We ran revTPSS on Pt$_2$Ir [#71] (biaxially strained by +2% in the (001) plane) (remark: doubtful: the average over energy may be far from the value at the Fermi level itself, and can even change the other way) and found that its density of states within about 0.2 eV of the Fermi level is 1.720 states/eV per atom.

We ran DFT-PBE on Sn$_2$Fe$_5$HfGe$_2$ [#8] and found that its net magnetic moment is 0.8 μB/atom.

When MnRbF$_4$ [#14] is calculated with PBE+U, the largest spin moment on one atom is 3.870 μB. Measurements on MnRbF4 (P21/c) find an ordered moment of 2.97 μB (for Mn, 1.5 K, neutron powder diffraction).

When a sheet of SnBiSbTe4 (+3% biaxial strain in its plane) is calculated with HSE06@PBE, the calculated smallest direct gap is 1.042 eV.